Computed values

| compound | space group | case | measured | functional | remark | result |
|---|---|---|---|---|---|---|
| ScPtGaAl | - | thin (110)-oriented layer, thickness t ≈ 12 Å (ordered-cell indices), Ti substitution at the outermost Sc sites | - | GGA-PBEsol | - | average nearest-neighbour interatomic distance 2.541 angstrom; geometric thickness (center to center of the outermost atoms) 9.914 angstrom; nearest-neighbor distance between a substituted site and the rest of the film 2.486 angstrom |
| orthorhombic YScGe₂ | Pmc2₁ | point defect V_{Ge}× (next to 2 Ge, 4 Sc and 3 Y), 32-atom supercell, referenced to the pure elements | - | PET-OMat-S (machine-learned potential) | - | defect formation enthalpy ΔH_f 2.16 eV |
| BaRh2In5 | Immm | (010) surface, 11.7 Å film | - | GGA-PBEsol | - | specific surface energy 0.95 J/m² |
| Ru | R-3m | (0001) surface, 4.3 Å film | Ru (P63/mmc): work function = 5.4 eV ((0001) face) | HSE06 | - | work function Φ 5.16 eV |
| LaCoPdSb2 | P4/nmm | (110) surface, 6.8 Å film | - | r²SCAN | - | average nearest-neighbour interatomic distance 2.649 angstrom; slab thickness between the outermost nuclei 4.995 angstrom; closest atom–atom distance 2.424 angstrom |
| AlB2-type TiB₂ | P6/mmm | point defect Nb_{Ti}, dopant: Nb, 6.25% | - | GGA-PBEsol | - | electronic DOS in a window of about ±0.4 eV centered on the Fermi energy 0.159 states/eV per atom |
| monoclinic Rb₂PuO₂Br₄ | C2/m | - | - | MACE-MPA-0 (machine-learned potential) | - | mean atomic volume 36.1 Å³ per atom |
| (110)-oriented cubic BaSrPt surface | F4̄3m | 5.3 Å thick film | - | r2SCAN+SOC | - | computed energy band gap 0.00 eV |
| rhombohedral ordered Ge₀.₅₆₂₅Si₀.₄₃₇₅ | R3m | - | - | LDA | - | computed width of the largest electronic gap close to E_F 0.388 eV; computed gap between the highest occupied and lowest unoccupied levels 0.388 eV |
| Zr3S4Se2 | P-3m1 | neutral Zr vacancy (next to 6 S), 36-atom cell, from the pure elements | - | r²SCAN | doubtful: it includes the strain energy of another functional's geometry | defect formation enthalpy ΔH_f 9.88 eV |
| orthorhombic InGa₄As₂Sb₃ | F222 | point defect Ge_{Ga} (site 2 of 2), 1 of 12 replaced | - | r²SCAN | - | substitution energy 1.25 eV |
| delafossite AgAlO₂ | R3̄m | - | optical gap = 3.6 eV (powder, diffuse reflectance) | r2SCAN+D4 | - | computed width of the largest electronic gap close to E_F 1.891 eV; computed gap between the highest occupied and lowest unoccupied levels 1.891 eV |
| Pb4SSe3 | P21/m | - | - | r²SCAN | - | formation energy per atom -0.68 eV per atom |
| trigonal NiCuSn₂ | P3̄m1 | point defect Al_{Sn}, 1 of 18 replaced | - | HSE06 | - | electronic DOS in a window of about ±0.4 eV centered on the Fermi energy 0.300 states/eV per atom |
| (010)-oriented orthorhombic Ba₂PtAuAl₄ surface | Amm2 | 6.4 Å thick film | - | r²SCAN | - | specific surface energy 1.02 J/m² |
| rhombohedral SiP | R3m | 2D sheet, thickness of 4 layers | - | HSE06+D3 | - | ionization potential (IP) 5.64 eV |
| orthorhombic ordered K₁.₂₅Na₀.₇₅O | Imm2 | - | - | r²SCAN | - | alloy formation enthalpy from the P42/mnm parent compounds K₂O and Na₂O 18.72 meV atom⁻¹ |
| orthorhombic Ni₈InSn₂ | Immm | - | - | GGA-PBEsol | - | Debye temperature from elastic wave velocities 335.5 K |
| (100)-oriented tetragonal CaNiAsN surface | P4/nmm | 3.7 Å thick film | - | PBEsol+DMFT | - | computed energy band gap 0.00 eV |
| tetragonal BaLa₂FeS₅ | I4/mcm | - | - | r²SCAN | - | maximum local spin moment 3.330 μB |
| rhombohedral LaFeO₃ | - | point defect Ca_{La}, dopant: Ca, 12.5% | - | r2SCAN+rVV10 | - | electronic DOS in a window of about ±0.4 eV centered on the Fermi energy 0.238 states/eV per atom; spin polarisation in the vicinity of the Fermi level -15.00 %; total magnetization of the cell 37.61 μB; maximum local spin moment 3.886 μB |
| AuCu4 | C2/m | neutral Au vacancy, 30-atom cell, Au-rich | - | r2SCAN+D3(BJ) | - | defect formation enthalpy ΔH_f 1.73 eV |
| (110)-oriented tetragonal V₅WRu₄ surface | P4/mmm | 4.2 Å thick film | - | r²SCAN | - | specific surface energy 2.65 J/m² |
| orthorhombic LaTiO₃ | Pnma | point defect Ag_{Ti}, 1 of 8 replaced | - | LDA | - | electronic DOS in a window of about ±0.4 eV centered on the Fermi energy 0.408 states/eV per atom |
| hexagonal MgCuP | P6₃/mmc | point defect In_{Mg}, 1 of 24 replaced | - | GGA-PBEsol | - | electronic DOS in a window of about ±0.4 eV centered on the Fermi energy 0.131 states/eV per atom |
| tetragonal Li₂SeO₄ | P4₁22 | - | Li2SeO4 (R-3): formation enthalpy = -1127.7 kJ/mol (single crystal, 298.15 K, solution calorimetry) | SCAN | - | formation energy per atom -1.48 eV per atom |
| tetragonal NdRu₂Ge₂ | I4/mmm | - | - | HSE06 | - | electronic DOS in a window of about ±0.2 eV centered on the Fermi energy 0.343 states/eV per atom |
| trigonal MgLaRu | P31m | - | - | GGA-PBEsol | - | electronic DOS in a window of about ±0.4 eV centered on the Fermi energy 0.580 states/eV per atom |
| K2Te5 | C2/m | Br substituting for Te (4-fold site), 1 in 20 | - | HSE06 | doubtful: it includes the strain energy of another functional's geometry | substitution energy 0.63 eV |
| VS | Pnma | - | VS (phase not stated): formation enthalpy = -188 kJ/mol (298 K) | GGA-PBEsol | - | formation energy per atom -1.05 eV per atom |
| (112̄0)-oriented rhombohedral BaPt₃ surface | R3̄m | 6.8 Å thick film | - | r²SCAN | - | specific surface energy 1.36 J/m² |
| (100)-oriented tetragonal Sc₂MoSi₂ surface | P4/mbm | 10.0 Å thick film | - | r2SCAN+SOC | - | electronic DOS in a window of about ±0.2 eV centered on the Fermi energy 0.694 states/eV per atom |